CdAsP (P4122, tetragonal); hybrid DFT (HSE06); calculated VBM–CBM gap 1.2 eV
Ta2NbCl7 (I4/mmm, tetragonal); r2SCAN+rVV10; calculated VBM–CBM gap 0.8 eV
NaAgZr2F11 (P-1, triclinic); DFT (r2SCAN); volume 15 Å³ per atom [expt.: volume = 14.99 Å³/atom (diffraction)]
RbSrAs (P4/nmm, tetragonal); hybrid DFT (HSE06); calculated VBM–CBM gap 1.5 eV
LaAlTeO6 (P-31c); r2SCAN+rVV10; incompressibility 154 GPa
Li4Co3O2(PO4)2 (C2, monoclinic), element: Li; r2SCAN+U; energy above hull (E_hull) of the Li-free host framework 151 meV/atom
PbCdOF2 (P3m1); DFT (r2SCAN); total magnetic moment per atom 0.0 μB/atom
Hg3GaAsSCl4 (P63mc, hexagonal); r2SCAN+rVV10; total magnetic moment per atom 0.0 μB/atom